U3Si2C2 (space group I4/mmm) was studied in DFT-PBEsol (remark: without LO-TO splitting), where its highest phonon wavenumber at q = 0 (without LO–TO splitting) equals 753 cm^-1.
Ag$_2$InSbSe$_4$ (space group No. 119) (-1% biaxial strain in the (001) plane) was studied in DFT-r2SCAN, where its out-of-plane strain ε$_⊥$ for the (001) orientation equals 0.934 %.
Within DFT-PBEsol, Nb2GeO6 (space group C2/c) is found to have a directionally averaged hole effective mass (harmonic mean) of 1.286 m₀.
PbHg$_2$S$_3$ (space group No. 9) was studied in DFT-r2SCAN, where its cell volume per atom equals 28 Å³ per atom.
LiBi (space group No. 166) was studied in DFT-PBEsol (remark: doubtful), where its ΔE (vs. P4/mmm phase) equals 45.91 meV/atom.
ordered InTe$_{0.25}$Se$_{0.5}$S$_{0.25}$ (space group No. 156) was studied in rev-vdW-DF2, where its heat of formation equals -0.4 eV atom⁻¹.
ordered Zr$_{0.5}$Ti$_{0.5}$PdSi$_2$ (space group No. 6) (+1.5% biaxial strain in the (001) plane, other dimensions held) was studied in DFT-PBEsol, where its DOS near E$_F$ (about ±0.2 eV) equals 0.418 states/eV per atom, its strain energy E$_s$ equals 7.131 meV/atom and its average in-plane stress (σ$_{xx}$ + σ$_{yy}$)/2 (tensile > 0) equals 4.936 GPa.
C$_6$H$_{11}$AuCl$_2$S$_3$ (space group No. 19) (+1% uniaxial strain along [001]) was studied in r2SCAN+D3(BJ)-ATM, where its cell volume per atom equals 12 Å³ per atom. As measured, unstrained C6H11AuCl2S3 (P212121) has a volume of 12.50 Å³/atom (173 K, diffraction).
Pb$_3$CdSe$_4$ (space group No. 38) (at 1 GPa) was studied in TASK, where its computed VBM–CBM gap equals 1.3 eV.
Mn3FePdNi3 (space group P4mm) was studied in MACE-MPA-0 (machine-learned potential) (remark: doubtful: it relaxed to a cell whose proportions differ from the given one's by over 8%), where its compression modulus equals 156 GPa.
Within SevenNet-0 (machine-learned potential), NaCuHgSnTe4 (space group I-4) is found to have a compression modulus of 29 GPa.
Within PET-OMat-S (machine-learned potential), Ti$_2$Fe$_2$Rh$_2$SiAl (space group No. 115) is found to have an elastic constant C$_{44}$ of 106.1 GPa, an isotropic Poisson ratio (VRH) of 0.309, a speed of sound (longitudinal, polycrystalline) of 6.654 km/s, a polycrystalline shear wave velocity of 3.500 km/s and a Debye temperature from elastic constants of 495.2 K.
Within DFT-r2SCAN, SrLi$_2$Y$_3$S$_6$ (space group No. 12) is found to have an average of the 6 shortest interatomic distances from the Sr site of 2.892 Å.
Within PET-MAD-S 1.6 (machine-learned potential), Ir$_7$Sn (space group No. 225) is found to have a speed of sound (longitudinal, polycrystalline) of 4.882 km/s, a polycrystalline shear wave velocity of 2.771 km/s and a Debye temperature from elastic constants of 374.2 K.
Within HSE06+D3, C$_7$H$_6$N$_2$ (space group No. 4) (at 1.5 GPa) is found to have a cell volume per atom of 9 Å³ per atom. Measurements on C7H6N2 (P21) at ambient pressure find a volume of 9.55 Å³/atom (110 K, diffraction).
rubidium lead trichloride (space group No. 148) was studied in DFT-r2SCAN, where its average electron effective mass equals 0.84 m₀.
Y$_4$PdGa$_3$ (space group No. 44) was studied in DFT (LDA) (remark: doubtful: it includes the strain energy of another functional's geometry), where its heat of formation equals -0.7 eV atom⁻¹.
Within DFT-PBEsol, copper(II) molybdate (space group No. 13) is found to have a reflectance at 589 nm of 32.05 %, an index of refraction n for 589 nm light of 3.346, an extinction coefficient k at 589 nm of 0.899, an index of refraction n for 193 nm light of 1.809 and an extinction coefficient k at 193 nm of 1.125.
Ti$_4$GaC$_2$Se (space group No. 187) was studied in DFT-PBEsol, where its DOS near E$_F$ (about ±0.2 eV) equals 0.265 states/eV per atom, its VRH shear modulus G equals 124.3 GPa, its E$_{VRH}$ equals 295.9 GPa, its elastic constant C$_{11}$ equals 328.2 GPa, its elastic constant C$_{12}$ equals 74.53 GPa and its elastic constant C$_{13}$ equals 82.64 GPa.
Within SevenNet-l3i5+D3(BJ) (machine-learned potential), BaPb$_2$GaO$_4$F (space group No. 140) is found to have a lowest optical phonon frequency at Γ (imaginary shown as negative) of -53.69 cm^-1.
NaBiHf2O6 (space group C2/m) was studied in MACE-MPA-0 (machine-learned potential), where its heat of formation equals -2.7 eV atom⁻¹.
SrMoPO$_2$ (space group No. 123) (at 4 GPa) was studied in PET-OMat-S (machine-learned potential), where its cell volume per atom equals 16 Å³ per atom.
Hf$_4$SnS$_9$Se (space group No. 156) was studied in rev-vdW-DF2, where its cell volume per atom equals 22 Å³ per atom.
Within DFT-HSE06, ordered MgSe$_{0.25}$S$_{0.25}$Te$_{0.5}$ (space group No. 40) is found to have a cell volume per atom of 29 Å³ per atom.
TaPd (space group P4/nmm) (-2% uniaxial strain along [100]) was studied in LAK, where its DOS near E$_F$ (about ±0.2 eV) equals 0.480 states/eV per atom and its average v$_F$ equals 4.875 10⁵ m/s.
Within AM05, Y$_8$Te$_3$ (space group No. 166) (at 2 GPa) is found to have a DOS near E$_F$ (about ±0.4 eV) of 1.136 states/eV per atom.
Within DFT-PBEsol, Co$_3$NiAl$_2$ (space group No. 8) (-1.6% biaxial strain in the (100) plane) is found to have a cell volume per atom of 11 Å³ per atom.
HfTa$_2$AlC$_4$ (space group No. 2) was studied in DFT-PBEsol, where its cell volume per atom equals 11 Å³ per atom.
Sr3TiSnO7 (space group I4mm) was studied in r2SCAN+rVV10, where its heat of formation equals -3.0 eV atom⁻¹.
SrClI (space group No. 12) was studied in r2SCAN+D3(BJ), where its compression modulus equals 23 GPa.
BaAl$_2$TiO$_6$ (space group No. 148) was studied in SevenNet-l3i5+D3(BJ) (machine-learned potential), where its heat of formation equals -3.0 eV atom⁻¹.
Within DFT-HSE06, Au$_4$CuBi$_4$ (space group No. 121) (at 6 GPa) is found to have a DOS near E$_F$ (about ±0.2 eV) of 0.372 states/eV per atom.